Simulation summary

1. Cs2OsZnC6N6 (Fm-3m): DFT (LDA) volume 18 A^3/atom
2. tetragonal PbO (I4/m): r²SCAN+rVV10 volume 22 A^3/atom; vs experimental value: PbO (P4/nmm): volume 19.67 Å³/atom (182 K, diffraction)
3. monoclinic V4Ni (C2/m), +1.5% biaxial strain in the (001) plane: hybrid DFT (HSE06) volume 13 A^3/atom
4. tetragonal TlBiF4 (P4/mmm): DFT-PBEsol volume 17 A^3/atom
5. monoclinic ZrNbSe2Te2 (P2/m): DFT (LDA) volume 24 A^3/atom
6. PoSe2 (C2/m): PET-MAD-S 1.6+D3(BJ) (machine-learned potential) volume 29 A^3/atom
7. rhombohedral BaMg2Zn (R3m): DFT-PBEsol volume 30 A^3/atom
8. monoclinic ZrS3 (P21/m), +2% uniaxial strain along [100]: PET-OMat-S+D3(BJ) (machine-learned potential) volume 20 A^3/atom
9. trigonal LaMnNbO6 (P312): DFT-PBEsol volume 13 A^3/atom
10. wurtzite BeO, -0.75% uniaxial strain along [0001]: PET-OMAD-S (machine-learned potential) volume 7 A^3/atom; vs experimental value: unstrained BeO (P63mc): volume 6.90 Å³/atom (diffraction)
11. La2Pt2Al (Immm): hybrid DFT (HSE06) volume 23 A^3/atom
12. Cs2TiBr5I (I4mm): optPBE-vdW volume 37 A^3/atom
13. cubic CoSc3N (Pm-3m): DFT (r2SCAN) volume 17 A^3/atom
14. tetragonal K2NbO3F (I4mm): DFT (r2SCAN) volume 15 A^3/atom
15. tetragonal MgHgTe2 (I-42d): PET-OMAD-S (machine-learned potential) volume 34 A^3/atom
16. trigonal ZrTi3Sb2P2 (P3m1): hybrid DFT (HSE06) volume 18 A^3/atom
17. orthorhombic Hf3BN2 (Immm), -2.25% biaxial strain in the (001) plane: CHGNet 0.3.0 (machine-learned potential) volume 12 A^3/atom
18. cubic Mo3Ru (Pm-3n): MACE-MPA-0 (machine-learned potential) volume 15 A^3/atom
19. Heusler TiCo2Al, +2.4% biaxial strain in the (001) plane: BLYP volume 13 A^3/atom
20. cubic TaFeCoPb (F-43m): PET-OMat-S (machine-learned potential) volume 15 A^3/atom
21. triclinic Mg4Cd2TeSe5 (P1), -1% uniaxial strain along [001]: DFT-PBEsol volume 28 A^3/atom
22. wurtzite AlAs (P63mc), -3.6% uniaxial strain along [0001]: GFN1-xTB (tight binding) volume 21 A^3/atom; vs experimental value: unstrained AlAs (F-43m): volume 22.67 Å³/atom (diffraction)
23. orthorhombic HfZrN (Cmmm): r²SCAN-L volume 16 A^3/atom
24. hexagonal Mg3Y3IrSi2 (P-62m): PET-OMat-S (machine-learned potential) volume 21 A^3/atom